According to DFT (r2SCAN), TmB2C2 (I4/mcm) has an E_f of -0.52 eV per atom.

In experiments on CuInTe2 (I-42d), the formation enthalpy is -107.1 kJ/mol. At the r2SCAN+rVV10 level, chalcopyrite CuInTe2 shows an E_f of -0.33 eV per atom.

According to DFT (r2SCAN), Ag2PbBr4 (Cmmm) has an E_f of -0.69 eV per atom.

At the DFT (r2SCAN) level, Ba2HfO4 (I4/mmm) shows an E_f of -3.42 eV per atom.

According to DFT (r2SCAN), CsVWO6 (Fddd) has an E_f of -2.44 eV per atom.

At the DFT (r2SCAN) level, LiPt2Cu (R-3m) shows an E_f of -0.39 eV per atom.

At the DFT (r2SCAN) level, Li2Ti2CO2 (R-3m) shows an E_f of -1.96 eV per atom.

Experimentally, TeO2 (P41212) has a formation enthalpy of -322.6 kJ/mol (298 K). At the r2SCAN+rVV10 level, TeO2 (P21/c) shows an E_f of -1.11 eV per atom.

According to DFT-PBEsol, Na2ZnGeS4 (C2) has an E_f of -0.84 eV per atom.

At the DFT (r2SCAN) level, Sr3Lu(PO4)3 (R3c) shows an E_f of -3.14 eV per atom.

At the DFT (r2SCAN) level, K2LuInSe4 (R-3m) shows an E_f of -1.52 eV per atom.

At the r2SCAN+rVV10 level, LaIBr2 (Cmcm) shows an E_f of -2.11 eV per atom.

At the DFT (r2SCAN) level, Sr3SiO (Imma) shows an E_f of -1.49 eV per atom.

According to DFT (r2SCAN), MgPdCuSi (F-43m) has an E_f of -0.33 eV per atom.

According to r2SCAN+rVV10, LiScMg2Sn2 (P-4m2) has an E_f of -0.41 eV per atom.

According to r2SCAN+rVV10, Cs3OI (P63/mmc) has an E_f of -1.50 eV per atom.

At the r2SCAN+rVV10 level, BaMnGe (P4/nmm) shows an E_f of -0.55 eV per atom.

According to DFT (r2SCAN), Hf3Zr3NiTe2 (I4mm) has an E_f of -0.37 eV per atom.

According to DFT (r2SCAN), TaMo4 (I4/mmm) has an E_f of -0.12 eV per atom.

According to DFT (r2SCAN), Ba2Ga3Al (Cm) has an E_f of -0.48 eV per atom.

According to r2SCAN+rVV10, Nb2Te (P4/nmm) has an E_f of -0.35 eV per atom.

Measurements on ScP (Fm-3m) find a formation enthalpy of -343 kJ/mol (298 K, Knudsen effusion at 1767-2209 K). At the r2SCAN+rVV10 level, rock-salt ScP (Fm-3m) shows an E_f of -1.71 eV per atom.

According to r2SCAN+rVV10, NaAcS2 (I41/amd) has an E_f of -2.11 eV per atom.

At the DFT-PBEsol level, Zr3InN (Pm-3m) shows an E_f of -0.97 eV per atom.